PBE gives a sheet of NbWReS6 an EA of 4.43 eV.
r²SCAN predicts that the (112̄0) face of ZrSiC₂ [R3m, No. 160] (4.9 Å slab) has an EA of 3.56 eV.
PBEsol predicts that Al substituting for Zn (site 2 of 2) in MgZn4O5 [I-4m2] (12.5% Al) has a calculated largest gap near EF of 0.768 eV and a calculated highest occupied to lowest unoccupied eigenvalue gap of 0.000 eV. Experimentally, Mg0.2Zn0.8O (wurtzite, P63mc) has a band gap of 3.58 eV (film, 300 K, UV-Vis transmittance and reflectance).
PBE gives Nb substituting for Ta in TiWTaC3 [I4mm] (1 in 5) a lattice constant a of 3.108 angstrom, a length of lattice vector c of 13.21 angstrom, an average nearest-neighbor distance at the 6-coordinate dopant site of 2.210 angstrom and an atomic volume change ΔΩ/Ω0 of -0.041 %.
PBEsol predicts that a molybdenum-for-niobium substitution (MoNb) (next to 3 C and 3 N) in Nb₃CN₂ [P6̄m2, No. 187] (1 out of 12) has a DOS near EF (about ±0.4 eV) of 0.342 states/eV per atom.
LDA predicts that the (112̄0) face of AlGaSr [P6̄m2, No. 187] (10.9 Å slab) has a calculated E_gap of 0.00 eV.
PBE gives tau-Ni₂₃B₆ a largest atomic spin magnetic moment of 0.428 Bohr magnetons.
HSE06 predicts that the (0 1 0) face of orthorhombic FeS₂ (8.1 Å slab) (remark: doubtful) has a calculated direct band gap of 1.716 eV.
MACE-MPA-0 (machine-learned potential) predicts that beta-HgCu₂I₄ has a mean atomic volume of 35.4 Å^3/atom. Experimentally, HgCu2I4 (I-42m) has a volume of 32.45 Å³/atom (diffraction).
PBE predicts that a chlorine-for-oxygen substitution (ClO) (site 4 of 4) in ScLuSi₂O₇ [C2, No. 5] (1 out of 21) has a total spin moment ms of the cell of 0.926 Bohr magnetons and a largest atomic spin magnetic moment of 0.362 Bohr magnetons.
PBE gives LiAg2Cd [Fm-3m] a formation energy from the elements of -0.19 eV per atom.
r²SCAN predicts that FeMgF₄ [Cmmm, No. 65] has a calculated E_gap of 1.02 eV.
PBE predicts that a sheet of 2H-TaS2 [P63/mmc] (2 layers) has a vacuum work function of 6.01 eV. Experiment gives TaS2 (P63/mmc) a work function of 5.6 eV.
revPBE predicts that MnCoFe3Ni3 [P-4m2] has a total magnetic moment per atom of 1.76 μ_B/atom.
r²SCAN gives Sn substituting for Ti in La2TiBiO6 [R3] (1 in 4) a total spin moment ms of the cell of 4 Bohr magnetons and a largest atomic spin magnetic moment of 0.110 Bohr magnetons.
PBEsol predicts that the neutral hydrogen interstitial (Hᵢ) in ordered Ge₀.₅Si₀.₅C [P3m1, No. 156] (calculated in a cell of 36 atoms) has a largest host-atom relaxation distance of 0.441 angstrom.
PBEsol predicts that P substituting for Se in BaCu2Se2 [I4/mmm] (1 in 10) has a calculated highest occupied to lowest unoccupied eigenvalue gap of 0.000 eV.
PBE gives a lead-for-indium substitution (PbIn) in CuPt-ordered In₀.₅Ga₀.₅As (1 out of 7) (remark: doubtful: it includes the strain energy of another functional's geometry) an energy of substitution of 0.90 eV.
PBE predicts that SnCs₂I₄Cl₂ [I4/mmm, No. 139] has an electron effective mass m* of 0.40 mₑ.
vdW-DF predicts that AlBN₂ [Amm2, No. 38] has a mean atomic volume of 11.5 Å^3/atom.
PBEsol predicts that a slab model of the (112̄0) surface of AlHf (with a thickness of about 8 Å) has a vacuum work function of 3.28 eV.
r²SCAN+D3(BJ) predicts that the (001) surface of Cu [Fm-3m] (5.3 Å film) has a vacuum work function of 4.65 eV. In experiments on it, the work function is 4.59 eV (fcc, single crystal, (001) face).
PBE gives the (1 0 1) face of CuO [P4₂/mmc, No. 131] (10.1 Å slab) a vacuum work function of 5.46 eV. Experiment gives CuO (tenorite, C2/c) a work function of 5.3 eV.
PBE predicts that Ga substituting for Si (8-fold site) in C49 TiSi2 [Cmcm] (under +1.5% of biaxial strain in the (010) plane, 6.25% Ga) has a lattice constant a of 3.600 angstrom, a lattice parameter b of 13.48 angstrom, a length of lattice vector c of 3.632 angstrom, an average nearest-neighbor distance at the 8-coordinate dopant site of 2.655 angstrom and an atomic volume change ΔΩ/Ω0 of 0.342 %.
PBE gives the (11-20) surface of TiMoN2 [P-6m2] (7.1 Å film) a vacuum work function of 3.97 eV.
PBE predicts that ZrMnO₃ [R3c, No. 161] (remark: not the ground state) has a largest atomic spin magnetic moment of 4.429 Bohr magnetons.
PET-OMat-S (machine-learned potential) gives a neutral vacant arsenic site (VAs) in CuAu-I-type GaAs₀.₅Sb₀.₅ ((001) biaxial strain ε = +2.4%, 32-atom cell, relative to the pure elements) an E_form of 2.90 eV.
PBE gives WAg [Pm3̄m, No. 221] (remark: doubtful: it includes the strain energy of another functional's geometry) an alloy formation energy referenced to the Im3̄m phases of tungsten and silver of 1164 meV atom⁻¹.
HSE06@PBE gives the (0 1 0) face of PbCaF₄ [P2₁/m, No. 11] (5.6 Å slab) a calculated direct band gap of 6.063 eV.
PBE+D3(BJ) gives a two-dimensional (2D) nanosheet of Sc₂F₃Br₃ [R3, No. 146] (1-layer-thick film) a cleavage energy of 0.18 J m-2.
r²SCAN predicts that the (001) surface of Ta2WSi6 [C222] (6.5 Å film) (remark: doubtful: it includes the strain energy of another functional's geometry) has a surface energy per unit area of 2.37 J m-2.
PBEsol gives SnSi3 [C2/m] a formation energy from the elements of 0.09 eV per atom.